crystal; space group; case; expt.; theory; V/N [Å³/atom]
orthorhombic Fr2CuAgTiS4; No. 21; -; -; PET-MAD-S 1.6+D3(BJ) (machine-learned potential); 27.1
tetragonal YAlO2S; No. 99; -; -; optB88-vdW; 15.0
half-Heusler MgNiSb; -; -; -; DFT (LDA); 17.8
Ca2SnO4; Pnma; -; Ca2SnO4 (Pbam): volume 13.02 Å³/atom (diffraction); rigid-ion Morse (force field); 15.4
trigonal AuAg4In; No. 156; -; -; DFT (r2SCAN); 18.3
HfRh2Al; Fm-3m; -; -; DFT (r2SCAN); 15.3
rhombohedral Ga3AlP4; No. 160; -; -; PET-MAD-S 1.6 (machine-learned potential); 20.3
monoclinic Ni4TeS3; No. 6; -0.75% [100] uniaxial strain; -; rVV10; 17.9
orthorhombic HfZr2VN4; No. 47; -; -; DFT (r2SCAN); 11.4
monoclinic Ga6P3SbAs2; No. 8; -; -; hybrid DFT (HSE06); 22.5
Na3SeF; Pm-3m; -; -; r2SCAN+D3(BJ); 17.6
tetragonal V2Tl; No. 139; -; -; DFT (r2SCAN); 16.3